AlSbSe in Pm
functional: r2SCAN+rVV10
average volume per atom: 29.4 Å^3/atom

GaV4N3 in P63/mmc
functional: DFT (LDA)
average volume per atom: 9.4 Å^3/atom

gallium arsenide in P42/mnm
functional: r2SCAN+rVV10
average volume per atom: 23.7 Å^3/atom
expt.: GaAs (F-43m): volume 22.59 Å³/atom (diffraction)

NaAg3PbNiO6 in P312
functional: r2SCAN+U
average volume per atom: 13.6 Å^3/atom

CaMgSn3O8 in P63mc
functional: DFT-HSE06
average volume per atom: 13.3 Å^3/atom

NaInP2 in P-421m
functional: r2SCAN+rVV10
average volume per atom: 26.0 Å^3/atom

ScMg3B8 in P6/mmm
functional: DFT-r2SCAN
average volume per atom: 9.7 Å^3/atom

TaV3O6 in R3
functional: r2SCAN+U
average volume per atom: 10.8 Å^3/atom

CdInAsS in R3m
functional: HSE06+D3
average volume per atom: 26.0 Å^3/atom

NaTiOF3 in Ama2
functional: r2SCANh
average volume per atom: 13.2 Å^3/atom

strontium orthoplumbate in Pbam
functional: DFT-r2SCAN
average volume per atom: 15.7 Å^3/atom
expt.: volume 15.47 Å³/atom (diffraction)

ScZrV2O6 in R3
functional: DFT-r2SCAN
average volume per atom: 11.3 Å^3/atom

CuAu-type copper gallium sulfide
functional: DFT-r2SCAN
average volume per atom: 18.6 Å^3/atom
expt.: CuGaS2 (I-42d): volume 18.75 Å³/atom (diffraction)

Li2CuGe in F-43m
functional: DFT-r2SCAN
average volume per atom: 12.9 Å^3/atom

K8Ba4Y4Se11SI3Br in P21/m
functional: DFT-r2SCAN
average volume per atom: 33.8 Å^3/atom

Pt5Si3 in C2/m
functional: DFT-r2SCAN
average volume per atom: 16.8 Å^3/atom

PtSiS in R3m
functional: r2SCAN+D4
average volume per atom: 17.8 Å^3/atom

Fe2CoAl in Immm
functional: DFT-r2SCAN
average volume per atom: 11.9 Å^3/atom

Ti4Ge2N7 in P-3m1
functional: DFT-r2SCAN
average volume per atom: 10.5 Å^3/atom

2H-LiNbS2 in P63/mmc
functional: DFT-r2SCAN
average volume per atom: 15.8 Å^3/atom
expt.: volume 15.49 Å³/atom (diffraction)

BiRe2O6 in C2/c
functional: DFT-r2SCAN
average volume per atom: 12.2 Å^3/atom

In2AlO2 in P-3m1
functional: DFT-r2SCAN
average volume per atom: 15.0 Å^3/atom

CaTa3ON5 in Ama2
functional: DFT-HSE06
average volume per atom: 12.3 Å^3/atom

Cu5Ta3O10 in C2/m
functional: r2SCAN+U
average volume per atom: 13.5 Å^3/atom

beta-indium monoselenide
functional: HSE06+D3
average volume per atom: 28.3 Å^3/atom

Sn3Sb2Te2 in R-3m
functional: vdW-DF3-opt2
average volume per atom: 30.1 Å^3/atom

ZrNH in P-62m
functional: DFT-r2SCAN
average volume per atom: 9.1 Å^3/atom

Re8CuAl5 in P4mm
functional: DFT-r2SCAN
average volume per atom: 14.1 Å^3/atom

Ag3Sn in Fm-3m
functional: DFT-r2SCAN
average volume per atom: 19.0 Å^3/atom
expt.: Ag3Sn (Pmmn): volume 18.49 Å³/atom (diffraction)

Na4Bi2O in P2/m
functional: vdW-DF3-opt2
average volume per atom: 22.9 Å^3/atom

LaBi2Te4I in R3m
functional: optB86b-vdW
average volume per atom: 37.1 Å^3/atom

NbV3O6 in R3
functional: r2SCAN+U
average volume per atom: 10.7 Å^3/atom